We ran r2SCAN meta-GGA on monoclinic Fe2Ca2N3 in C2/m (-0.8% [010] uniaxial strain) and found that its cell length a is 9.851 angstrom, its b-axis lattice constant is 3.236 angstrom, its cell length c is 5.596 angstrom, its mass per unit volume is 4.530 g/cc, its average nearest-neighbor distance is 2.004 angstrom and its shortest center-to-vertex distance in the N coordination polyhedron is 1.795 angstrom.

When ScVIr6 in P4/mmm is calculated with r2SCAN meta-GGA, the cell length a is 5.494 angstrom, the cell length c is 3.846 angstrom, the mass per unit volume is 17.87 g/cc, the average nearest-neighbor distance is 2.679 angstrom, the shortest center-to-vertex distance in the Sc coordination polyhedron is 2.747 angstrom and the maximum first-shell Sc–neighbour separation r_max is 2.790 angstrom.

We ran DFT (PBEsol) on VCo in Pm-3m (-1.5% uniaxial strain along [111]) and found that its cell length a is 2.852 angstrom, its mass per unit volume is 7.871 g/cc, its average nearest-neighbor distance is 2.437 angstrom, its shortest center-to-vertex distance in the V coordination polyhedron is 2.437 angstrom, its maximum first-shell V–neighbour separation r_max is 2.480 angstrom and its strain averaged over the two transverse directions is 0.467 %.

When orthorhombic ordered Ba0.5Sr0.5Al2S4 in C222 (+1% (100) biaxial strain) is calculated with HSE06 hybrid DFT, the cell length a is 5.908 angstrom, the b-axis lattice constant is 10.88 angstrom, the cell length c is 10.96 angstrom, the mass per unit volume is 2.777 g/cc, the average nearest-neighbor distance is 2.389 angstrom and the shortest center-to-vertex distance in the Sr coordination polyhedron is 3.163 angstrom.

When monoclinic ordered Ge0.375Sn0.375Si0.25 in Cm (+1% (001) biaxial strain) is calculated with HSE06 hybrid DFT, the cell length a is 8.478 angstrom, the b-axis lattice constant is 8.487 angstrom, the cell length c is 7.249 angstrom, the mass per unit volume is 4.939 g/cc, the average nearest-neighbor distance is 2.488 angstrom and the shortest center-to-vertex distance in the Si coordination polyhedron is 2.386 angstrom.

When tetragonal AgRu4MoNb2 in P4/mmm (-3% (001) biaxial strain) is calculated with r2SCAN meta-GGA, the cell length a is 4.241 angstrom, the mass per unit volume is 10.81 g/cc, the average nearest-neighbor distance is 2.688 angstrom, the shortest center-to-vertex distance in the Mo coordination polyhedron is 2.660 angstrom, the maximum first-shell Mo–neighbour separation r_max is 2.660 angstrom and the strain perpendicular to the (001) plane is 5.667 %.

When monoclinic InNb2O6 in C2/m (16 GPa) is calculated with r2SCAN meta-GGA, the cell length a is 9.787 angstrom, the b-axis lattice constant is 3.665 angstrom, the cell length c is 6.600 angstrom, the mass per unit volume is 6.214 g/cc, the average nearest-neighbor distance is 1.908 angstrom and the shortest center-to-vertex distance in the Nb coordination polyhedron is 1.877 angstrom.

When cubic ordered KTa0.75Nb0.25O3 in Im-3m (-2% (111) biaxial strain) is calculated with HSE06 hybrid DFT, the cell length a is 7.910 angstrom, the mass per unit volume is 6.611 g/cc, the average nearest-neighbor distance is 2.133 angstrom, the shortest center-to-vertex distance in the O coordination polyhedron is 1.974 angstrom, the maximum first-shell O–neighbour separation r_max is 1.981 angstrom and the strain perpendicular to the (111) plane is 1.613 %.

When triclinic Sn6H16O4P2 in P-1 (-0.75% (100) biaxial strain) is calculated with HSE06+D3, the cell length a is 5.741 angstrom, the b-axis lattice constant is 7.473 angstrom, the cell length c is 11.32 angstrom, the mass per unit volume is 3.119 g/cc, the average nearest-neighbor distance is 1.557 angstrom and the shortest center-to-vertex distance in the Sn coordination polyhedron is 1.696 angstrom.

When monoclinic In2MnS2Se2 in C2 (spin-parallel state) is calculated with DFT (PBEsol), the cell length a is 7.909 angstrom, the b-axis lattice constant is 11.26 angstrom, the cell length c is 5.596 angstrom, the mass per unit volume is 4.714 g/cc and the average nearest-neighbor distance is 2.442 angstrom.

When orthorhombic C6H9FO4 in P2_12_12_1 (2 GPa) is calculated with r²SCAN+D3(BJ) (remark: doubtful: two programs disagree under rVV10), the cell length a is 7.091 angstrom and the ΔV/V is -9.670 %. When C6H9FO4 (P212121) is measured, a = 7.357, b = 8.286, c = 11.789 Å (150 K, diffraction, on the paper's own axes).

When trigonal Sn2In3Ni4Sb in P3m1 (-2.4% (0001) biaxial strain) is calculated with r2SCAN meta-GGA, the cell length a is 4.010 angstrom, the cell length c is 13.09 angstrom, the mass per unit volume is 8.550 g/cc, the average nearest-neighbor distance is 2.549 angstrom, the shortest center-to-vertex distance in the Sb coordination polyhedron is 2.609 angstrom and the maximum first-shell Sb–neighbour separation r_max is 2.637 angstrom.

When cubic sodium selenoantimonate (3 GPa) is calculated with DFT (PBEsol), the cell length a is 7.149 angstrom, the mass per unit volume is 4.604 g/cc, the average nearest-neighbor distance is 2.666 angstrom, the shortest center-to-vertex distance in the Na coordination polyhedron is 2.950 angstrom, the maximum first-shell Na–neighbour separation r_max is 2.950 angstrom and the ΔV/V is -9.749 %. In the lab, Na3SbSe4 (I-43m) at ambient pressure shows a = 7.501 Å (diffraction).

When NbV2P in Cmcm (-3% biaxial strain in the (001) plane) is calculated with r2SCAN meta-GGA, the cell length a is 3.202 angstrom, the b-axis lattice constant is 8.948 angstrom, the cell length c is 7.541 angstrom, the mass per unit volume is 6.941 g/cc, the average nearest-neighbor distance is 2.387 angstrom and the shortest center-to-vertex distance in the V coordination polyhedron is 2.348 angstrom.

We ran r2SCAN meta-GGA on tetragonal La2AsN in P4/mmm (-1.2% [110] uniaxial strain) and found that its cell length a is 4.092 angstrom, its cell length c is 5.851 angstrom, its mass per unit volume is 6.216 g/cc, its average nearest-neighbor distance is 2.873 angstrom, its shortest center-to-vertex distance in the La coordination polyhedron is 2.873 angstrom and its maximum first-shell La–neighbour separation r_max is 2.925 angstrom.

When monoclinic SnTl2F2Cl4 in C2/m (+2% (001) biaxial strain) is calculated with r²SCAN+rVV10, the cell length a is 9.192 angstrom, the b-axis lattice constant is 10.05 angstrom, the cell length c is 6.614 angstrom, the mass per unit volume is 5.312 g/cc, the average nearest-neighbor distance is 2.392 angstrom and the shortest center-to-vertex distance in the Tl coordination polyhedron is 2.899 angstrom.

When In2Al3As3Sb2 in Imm2 (+0.5% biaxial strain in the (001) plane) is calculated with HSE06 hybrid DFT, the cell length a is 4.282 angstrom, the b-axis lattice constant is 4.283 angstrom, the cell length c is 30.05 angstrom, the mass per unit volume is 4.693 g/cc, the average nearest-neighbor distance is 2.580 angstrom and the shortest center-to-vertex distance in the In coordination polyhedron is 2.646 angstrom.

When Ag2Cu2AlInGa2Se4Te4 in C2 is calculated with r2SCAN meta-GGA, the cell length a is 8.560 angstrom, the b-axis lattice constant is 11.83 angstrom, the cell length c is 8.470 angstrom, the mass per unit volume is 5.616 g/cc, the average nearest-neighbor distance is 2.519 angstrom and the conventional-cell β is 90.66 °.

We ran DFT (PBEsol) on Mg2HgZnS4 in R3m and found that its cell length a is 3.977 angstrom, its cell length c is 39.23 angstrom, its mass per unit volume is 4.106 g/cc and its average nearest-neighbor distance is 2.414 angstrom.

When orthorhombic GaZr3N in Cmcm is calculated with r2SCAN meta-GGA, the cell length a is 3.398 angstrom, the b-axis lattice constant is 11.41 angstrom, the cell length c is 8.850 angstrom, the mass per unit volume is 6.915 g/cc, the average nearest-neighbor distance is 2.384 angstrom and the shortest center-to-vertex distance in the Ga coordination polyhedron is 2.809 angstrom.

When tetragonal Co3CePu4 in I4/mcm is calculated with DFT (PBEsol) (remark: doubtful), the cell length a is 10.28 angstrom, the cell length c is 5.595 angstrom, the mass per unit volume is 14.54 g/cc and the average nearest-neighbor distance is 2.678 angstrom. Experimentally, it has a = 10.73, c = 5.383 Å (diffraction).

We ran r2SCAN meta-GGA on hexagonal MoBaSe3 in P6_3/mmc (3 GPa) and found that its cell length a is 6.945 angstrom, its cell length c is 5.948 angstrom, its mass per unit volume is 6.286 g/cc, its average nearest-neighbor distance is 2.739 angstrom, its shortest center-to-vertex distance in the Se coordination polyhedron is 2.556 angstrom and its maximum first-shell Se–neighbour separation r_max is 2.556 angstrom.

We ran r2SCAN meta-GGA on monoclinic Sn3Ge2Si7 in Cm (-1.2% [001] uniaxial strain) and found that its cell length a is 13.43 angstrom, its b-axis lattice constant is 4.061 angstrom, its cell length c is 11.42 angstrom, its mass per unit volume is 4.095 g/cc, its average nearest-neighbor distance is 2.428 angstrom and its shortest center-to-vertex distance in the Sn coordination polyhedron is 2.534 angstrom.

When D019 Fe3Ge in P63/mmc (+2.4% uniaxial strain along [0001]) is calculated with DFT (PBEsol), the cell length a is 5.049 angstrom, the cell length c is 4.261 angstrom, the mass per unit volume is 8.479 g/cc, the average nearest-neighbor distance is 2.480 angstrom, the shortest center-to-vertex distance in the Ge coordination polyhedron is 2.525 angstrom and the maximum first-shell Ge–neighbour separation r_max is 2.601 angstrom. Measurements on unstrained Fe3Ge (P63/mmc) find a = 5.175, c = 4.226 Å.